F/Si4/H at 1.5% tensile strain and an electron density of 1.6×10¹³ cm⁻² | Quantum ESPRESSO (PBE, charged gate) | bandgap Stark shift 27 meV
PtAu2In2 (P-3m1) | r²SCAN+rVV10 | mass density 13.17 g/cm^3 | cohesive energy of the solid 3.98 eV/atom | density of states at the Fermi energy 0.311 per eV per atom
Li2Cr3VO8 (R-3m) | r²SCAN+U | formation energy from the elements -2.37 eV/atom
Eu2Pd4As3 (I-4m2) | r²SCAN | formation energy from the elements -0.94 eV/atom
Sc2CuTlSe4 (R3m, rhombohedral) | HSE06 | calculated band gap 1.33 eV
pyrochlore Y2Ge2O7 (Fd-3m) | LDA | mass density 6.10 g/cm^3
anion-first GaInAs2-on-Ga3InAs2Sb2 heterojunction at a strain of +0% | PBEsol | magnitude of the barrier strain 1.99 %
BiPbMg3BaF (P4/nmm, tetragonal) | r²SCAN | mass density 5.73 g/cm^3 | energy relative to competing phases 18 meV per atom | cohesive energy of the solid 3.15 eV/atom
PaCsO3 (Fd-3m, cubic) | HSE06 | calculated Eg^dir 4.23 eV
zinc chloride (P-3m1, trigonal) | r²SCAN+rVV10 | net spin moment 0.00 Bohr magnetons per atom
AlGaGd (P-6m2, hexagonal) | r²SCAN | net spin moment 0.00 Bohr magnetons per atom
Si: silicon with 1 B, 1 N and 2 H added, and 1 Si removed, structure 74053e | Our DFT code (PBEsol) | energy relative to the initial configuration -0.46 eV
(001)-oriented Rh2CaP2 surface (I4/mmm, tetragonal) | r²SCAN | surface energy γ 0.99 J/m2
AlSb:Be (N_Be = 10^19.3 cm⁻³, T_growth = 500 °C, anion share = 1) | VASP (PBEsol with hybrid band edges) (remark: in holes, at the solubility limit) | log10 of the doping limit per cubic centimeter 18.44
demicheleite-(Cl) (bismuth sulfochloride) (Pnma, orthorhombic) | r²SCAN+rVV10 | calculated Eg^dir 2.19 eV [experiment: band gap 1.89 eV (experimental value quoted from Springer Materials)]
4H-SiC, doped with 10^18 cm⁻³ Al, grown at 1600 °C with anion share 1 | HSE06 with PBEsol spin-orbit shift and charged-cell correction | acceptor transition level relative to the VBM 0.213 eV
Tl3VSe4 (I-43m) | r²SCAN | electronic part of the relative permittivity at the r²SCAN level 8.61
Pt6Sn2P (P-62m) | r²SCAN | mass density 16.13 g/cm^3 | energy relative to competing phases 171 meV per atom | cohesive energy of the solid 5.19 eV/atom | density of states at the Fermi energy 0.22 per eV per atom
HgBaF4 (R-3m, rhombohedral) | r²SCAN | cell volume per atom 16.9 Å³/atom
(105)-oriented Pt2Ir2Rh surface (I4/mmm, tetragonal) | RPBE | N adsorption energy (RPBE) -0.04 eV | O adsorption energy (RPBE) 0.72 eV | RPBE adsorption energy difference E_ads(N) − E_ads(O) -0.76 eV
AlAg2Sc (Fm-3m, cubic) | PBE | formation energy from the elements -0.34 eV/atom
60 nm grain size Cu–0.22% Y with Σ5(310) CSL boundaries | PBE activation and segregation energies in a Korhonen-type stress, solute and void model | log₁₀(τ/h) 3.10
(10-10)-oriented Ga3Ni2La surface (P6/mmm, hexagonal) | RPBE | RPBE energy of CH4 fragments coadsorbed on neighboring sites 0.67 eV
rock-salt ZrS (Fm-3m) | r²SCAN+rVV10 | formation energy from the elements -1.61 eV/atom
InBaGeH (P-3m1, trigonal) | r²SCAN+rVV10 | formation energy from the elements -0.58 eV/atom
Zr2N2Se (P-3m1, trigonal) | r²SCAN | calculated Eg^dir 1.86 eV
Li–O complex in 10-nm-thick Al5Ga16In15N36 | VASP (PBE+U) | defect level (VBM = 0) 0.7549 eV | log10 of the Shockley–Read–Hall lifetime -8.12 s | log10(IQE) at J = 10 A cm⁻² -0.921 %
GaAs:Zn (N_Zn = 10^16.7 cm⁻³, T_growth = 1000 °C, anion share = 0.4) | VASP (PBEsol with hybrid band edges) | log10 of the free hole concentration p in cm⁻³ 16.74 | log10 of the number of compensating elementary charges per cm³ 14.83 | log10 dopant solubility [cm^-3] 20.13 | supersaturation in energy terms -1.56 eV
monoclinic AlGaO3 | r²SCAN | ionisation energy of a hydrogen-like donor 67.98 meV | effective Bohr radius of a hydrogenic donor 11.1 angstrom | static relative permittivity εr screening a point charge 9.5
Hg3Te2Cl2 (I2_13, cubic) | HSE06 | calculated Eg^dir 3.01 eV [experiment: smallest direct gap 2.82 eV (295 K, absorption edge)]
HfO2: polar orthorhombic HfO2 with 1 Al, 1 La and 1 O added, and 2 Hf removed, in charge state −2, structure 71be2e | Our DFT code (PBEsol) | energy relative to the initial configuration -0.25 eV
(11-1)-oriented Zn3K2O4 surface (C2/c, monoclinic) | r²SCAN+rVV10 | surface energy γ 0.85 J/m2